Crystal & Space group & Theory & V/N [Å^3/atom] & expt. \\
\hline
V & Pm$\bar{3}$n, no. 223 & GGA-PBEsol & 13.2 & V (Im-3m): volume = 13.85 Å³/atom (300 K, diffraction) \\